PBE run on trigonal BiTeI (bismuth telluroiodide) (#156) finished: theoretical E_g (direct) = 1.48 eV [experiment: BiTeI (P-3m1): band gap 0.38 eV]
r2SCAN run on orthorhombic Al₂W₃O₁₂ (aluminum tungstate) (#60) finished: bulk modulus B = 54 GPa
HSE06 run on Nb₂AlC MAX phase (remark: the same as without the splitting, since it is a metal in HSE06) finished: highest Γ-point phonon frequency including LO-TO splitting = 665 cm-1
r2SCAN run on cubic perovskite barium iridate finished: formation enthalpy = -1.72 eV/atom
PBEsol run on alpha-cadmium arsenide (#142) finished: formation enthalpy = -0.05 eV/atom [experiment: formation enthalpy -10 kcal/mol (298 K)]
r2SCANh run on monoclinic InSb₂S₄Cl (#12) finished: a-axis length = 20.307 Å, b = 3.849 Å, cell length c = 11.808 Å, β = 119.07 deg [experiment: a = 19.877, b = 3.852, c = 11.484 Å (293 K, X-ray diffraction, on the paper's own axes)]
SCAN run on monoclinic Zn₂MoO₄(TeO₃) (#4) finished: formation enthalpy = -1.70 eV/atom
LDA run on rock salt silver bromide (#225) finished: highest Γ-point phonon frequency including LO-TO splitting = 132 cm-1, ω_LO(Γ) = 132 cm-1 [experiment: zone-centre LO phonon 138 cm⁻¹ (NaCl type)]
r2SCAN with independent particles and HSE06's gap, at 589 nm run on orthorhombic LaGaO3 (Pnma), on the r2SCAN structure finished: optical refractive index = 2.10, birefringence δ = 0.0306
rev-vdW-DF2 run on hexagonal vanadium disilicide finished: formation enthalpy = -0.46 eV/atom [experiment: formation enthalpy -125.52 kJ/mol (298 K)]
PBEsol run on monoclinic Li₂MoO₃(TeO₃) (#14) finished: formation enthalpy = -1.85 eV/atom
r2SCANh run on rhombohedral Na₃Sn₂ClF₆ (#167), r2SCAN-optimized structure finished: theoretical E_gap = 4.27 eV [experiment: band gap 3.88 eV (UV-vis-NIR diffuse reflectance)]